{"compound": "CoNa3O3", "space_group": "P-1", "method": "DFT-HSE06", "theoretical smallest direct band-gap energy Eg,dir [eV]": 3.49}
{"compound": "KH2PO3S", "space_group": "Cm", "method": "HSE06+D3", "theoretical smallest direct band-gap energy Eg,dir [eV]": 6.22, "volumetric mass density [g/cc]": 2.28, "energy relative to competing phases [meV atom⁻¹]": -16}
{"compound": "Lu2Ge2O7", "space_group": "C2/m", "method": "DFT-HSE06", "theoretical smallest direct band-gap energy Eg,dir [eV]": 5.74, "theoretical band-gap energy (incl. SOC) [eV]": 5.74, "volumetric mass density [g/cc]": 6.71, "energy relative to competing phases [meV atom⁻¹]": -24}
{"compound": "LiGe3SbTe5", "space_group": "R3m", "method": "DFT-r2SCAN", "theoretical smallest direct band-gap energy Eg,dir [eV]": 0.96}
{"compound": "ZB GaAs", "expt.": "band gap = 1.42 eV (sphalerite, 298 K)", "method": "DFT-HSE06", "theoretical smallest direct band-gap energy Eg,dir [eV]": 1.36}
{"compound": "InCd2AgS4", "space_group": "Pmn2_1", "method": "DFT-HSE06", "theoretical smallest direct band-gap energy Eg,dir [eV]": 1.87}
{"compound": "CrLi2O4", "space_group": "Pmn2_1", "method": "DFT-HSE06", "theoretical smallest direct band-gap energy Eg,dir [eV]": 4.52}
{"compound": "MgCoF6", "space_group": "R-3", "method": "HSEsol", "theoretical smallest direct band-gap energy Eg,dir [eV]": 3.09, "volumetric mass density [g/cc]": 3.24, "energy relative to competing phases [meV atom⁻¹]": 47}
{"compound": "In2CuAgTe2Se2", "space_group": "C2", "method": "DFT-HSE06", "theoretical smallest direct band-gap energy Eg,dir [eV]": 0.78, "theoretical band-gap energy (incl. SOC) [eV]": 0.61}
{"compound": "Cu2CdSnSe2S2", "space_group": "C2", "method": "DFT-HSE06", "theoretical smallest direct band-gap energy Eg,dir [eV]": 0.88}
{"compound": "Ge4Te3Se", "space_group": "P2/c", "method": "DFT-HSE06", "theoretical smallest direct band-gap energy Eg,dir [eV]": 0.67}
{"compound": "Ni4BaO8", "space_group": "R-3m", "method": "r2SCAN+U", "theoretical smallest direct band-gap energy Eg,dir [eV]": 0.48}
{"compound": "zinc blende MgSe", "expt.": "band gap = 4.05 eV (zinc blende, 300 K)", "method": "DFT-HSE06", "theoretical smallest direct band-gap energy Eg,dir [eV]": 3.67}
{"compound": "GaMg2CuSe4", "space_group": "I-4", "method": "r2SCAN+rVV10", "theoretical smallest direct band-gap energy Eg,dir [eV]": 1.48}
{"compound": "ν-DyBO3", "space_group": "P-1", "method": "DFT-HSE06", "remark": "4f levels left out", "theoretical smallest direct band-gap energy Eg,dir [eV]": 7.28}
{"compound": "DyAsO4", "space_group": "I4_1/amd", "method": "DFT-HSE06", "remark": "4f levels left out", "theoretical smallest direct band-gap energy Eg,dir [eV]": 6.08, "theoretical band-gap energy (incl. SOC) [eV]": 6.07}
{"compound": "InSe", "space_group": "I4/mmm", "expt.": "InSe (hexagonal layered): smallest direct gap = 1.4 eV; InSe (phase not stated): band gap = 1.2 eV (approximate)", "method": "DFT-HSE06", "theoretical smallest direct band-gap energy Eg,dir [eV]": 1.38, "theoretical band-gap energy (incl. SOC) [eV]": 0.08}
{"compound": "CdCu2GeSeS3", "space_group": "Cm", "method": "DFT-HSE06", "theoretical smallest direct band-gap energy Eg,dir [eV]": 1.41}
{"compound": "Mn2In2O7", "space_group": "Fd-3m", "method": "DFT-HSE06", "theoretical smallest direct band-gap energy Eg,dir [eV]": 3.13}
{"compound": "Th2N2S", "space_group": "P-3m1", "method": "DFT-HSE06", "theoretical smallest direct band-gap energy Eg,dir [eV]": 2.61}
{"compound": "stannite-type GaZn2CuSe4", "method": "DFT-r2SCAN", "theoretical smallest direct band-gap energy Eg,dir [eV]": 1.04}
{"compound": "Ga2Cu2TeSe3", "space_group": "C2", "method": "DFT-HSE06", "theoretical smallest direct band-gap energy Eg,dir [eV]": 1.35}
{"compound": "ZnHg4S5", "space_group": "R3m", "method": "DFT-HSE06", "theoretical smallest direct band-gap energy Eg,dir [eV]": 0.70}
{"compound": "CrFeTeO6", "space_group": "P-42_1m", "method": "DFT-HSE06", "theoretical smallest direct band-gap energy Eg,dir [eV]": 3.01, "theoretical band-gap energy (incl. SOC) [eV]": 3.01}
{"compound": "Bi2Sr2S5", "space_group": "P-3m1", "method": "DFT-HSE06", "theoretical smallest direct band-gap energy Eg,dir [eV]": 1.79}
{"compound": "AlAsO3", "space_group": "Pnma", "method": "DFT-HSE06", "theoretical smallest direct band-gap energy Eg,dir [eV]": 4.91}
{"compound": "InZnAsS", "space_group": "R3m", "method": "DFT-HSE06", "theoretical smallest direct band-gap energy Eg,dir [eV]": 0.90}
{"compound": "MgTeO4", "space_group": "P2/c", "method": "DFT-HSE06", "theoretical smallest direct band-gap energy Eg,dir [eV]": 3.91, "theoretical band-gap energy (incl. SOC) [eV]": 3.80, "volumetric mass density [g/cc]": 5.44, "energy relative to competing phases [meV atom⁻¹]": -50}
{"compound": "h-BN", "expt.": "BN (hexagonal (h-BN), P63/mmc): smallest direct gap = 6.45 eV (film, doped, 300 K, photocurrent excitation spectroscopy)", "method": "DFT-HSE06", "theoretical smallest direct band-gap energy Eg,dir [eV]": 6.02}
{"compound": "ReP3", "space_group": "Pnma", "method": "DFT-HSE06", "theoretical smallest direct band-gap energy Eg,dir [eV]": 0.55}
{"compound": "WIn6O12", "space_group": "R-3", "method": "DFT-HSE06", "theoretical smallest direct band-gap energy Eg,dir [eV]": 3.72, "theoretical band-gap energy (incl. SOC) [eV]": 3.70}
{"compound": "clinopyroxene MgGeO3", "space_group": "C2/c", "expt.": "MgGeO3 (Pbca): optical gap = 5.68 eV (polycrystal, 295 K, diffuse reflectance)", "method": "DFT-r2SCAN", "theoretical smallest direct band-gap energy Eg,dir [eV]": 3.59}